PBE run on WMo2CrN4 [P3m1] finished: density of states within about 0.2 eV of the Fermi level = 0.496 states/eV per atom
PBE+D3 run on SnO, nanosheet, isotropic in-plane strain of +1.6% finished: lowest optical phonon at the zone centre (negative if imaginary) = 89.08 cm⁻¹
r2SCAN run on ordered Bi2Se0.75S0.25 [P3m1] finished: density of states within about 0.4 eV of the Fermi level = 0.427 states/eV per atom
PBE run on W3MoSe7Te [Cm] (remark: doubtful: the k-points may have missed a band edge, or a crossing of bands) finished: calculated band gap = 0.93 eV
PBE run on Ta2O5 [I4/mmm] finished: volume = 18.8 Å³ per atom [experiment: Ta2O5 (Pmmm): volume = 12.73 Å³/atom (diffraction)]
PBEsol run on InSbNi2O6 [R3], +2% biaxial strain in the (0001) plane, other dimensions held finished: largest spin moment on one atom = 1.411 μB, energy relative to the unstrained cell = 11.27 meV/atom, mean in-plane stress, positive in tension = 7.904 GPa [experiment: InSbNi2O6 (R3): ordered moment = 1.89 μB (for Ni, at 1.7 K, by neutron diffraction, on a powder)]
PBE run on ordered Y3Ta0.5Nb0.5O7 [C2/m], +0.75% biaxial strain parallel to (010) finished: longest distance from Y to its first shell of neighbours = 2.615 Å, strain normal to the (010) plane = -0.608 %
PBEsol run on NbTi3Si2Ge2 [Pmm2] finished: formation energy = -0.49 eV per atom
revTPSS run on Fe3NiB2 [Fmm2], -3% axial strain in the [001] direction finished: net magnetic moment = 1.04 μB per atom
HSE06 run on Ag3Cl2Br [P-6m2] finished: calculated smallest direct gap = 2.056 eV
PBEsol run on RbYF4 [R-3m] finished: shear modulus (Hill average) = 27.01 GPa, Young's modulus (Hill average) = 69.57 GPa, elastic constant C11 = 98.89 GPa, elastic constant C12 = 48.51 GPa, elastic constant C13 = 31.23 GPa
PET-OMat-S (machine-learned potential) run on PtZn3Se3Te [P4/mmm] finished: formation energy = -0.28 eV per atom